DFT results

1. ScInN2 (R-3m), ε_[0001] = -0.75%, uniaxial: PBE calculated lowest direct band-gap energy E_dir 2.321 eV
2. InBGaAl2P5 (R3m): optB88-vdW calculated lowest direct band-gap energy E_dir 0.157 eV
3. TlInS2-III (P63/mmc), +1% biaxial strain in the (11-20) plane: optB88-vdW calculated lowest direct band-gap energy E_dir 1.277 eV [measured: unstrained TlInS2 (monoclinic layered, C2/c): smallest direct gap = 2.28 eV (300 K, optical measurements)]
4. HfSiC2 (R3m), +1.5% strain along the [1-100] axis, no transverse cell relaxation: HSE06@PBE calculated lowest direct band-gap energy E_dir 2.135 eV
5. GeBi3SbSe7 (P3m1): rev-vdW-DF2 calculated lowest direct band-gap energy E_dir 0.252 eV
6. InAl2As3 (P3m1): GLLB-SC calculated lowest direct band-gap energy E_dir 1.735 eV
7. GeSb2Se2Te2, nanosheet: HSE06 (remark: doubtful: the step to a band edge, which was taken from another method's bands, may not hold here) calculated lowest direct band-gap energy E_dir 0.957 eV
8. WMo3S5Se3 (Cm), -0.75% biaxial strain in the (100) plane: r2SCAN+D3(BJ)-ATM calculated lowest direct band-gap energy E_dir 1.484 eV
9. Sn9Si3O16 (C222): HSEsol calculated lowest direct band-gap energy E_dir 1.951 eV
10. InGaN2 (P3m1): vdW-DF-cx calculated lowest direct band-gap energy E_dir 0.284 eV [measured: In0.5Ga0.5N (alloy, wurtzite, P63mc): band gap = 1.75 eV (film, 295 K, optical absorption)]
11. Hf3Si3N8 (Imm2): GLLB-SC calculated lowest direct band-gap energy E_dir 3.758 eV
12. α-GeSe (Pnma): rev-vdW-DF2 calculated lowest direct band-gap energy E_dir 0.888 eV [measured: smallest direct gap = 1.15 eV (single crystal, room-temperature absorption)]
13. Cd2Zn3S4Se (R3m), at 0.5 GPa: HSE06 calculated lowest direct band-gap energy E_dir 2.366 eV
14. TiSn2S6 (P-3m1), (0001) biaxial strain, ε = -2.4%: PBE+D3(BJ) calculated lowest direct band-gap energy E_dir 0.551 eV
15. PbCd2SSe2 (P-3m1), +3.6% biaxial strain in the (0001) plane: PBE0@PBE calculated lowest direct band-gap energy E_dir 1.772 eV
16. BiGa2N3 (P3m1): PBE0@PBE (remark: doubtful: the step to a band edge, which was taken from another method's bands, may not hold here) calculated lowest direct band-gap energy E_dir 1.348 eV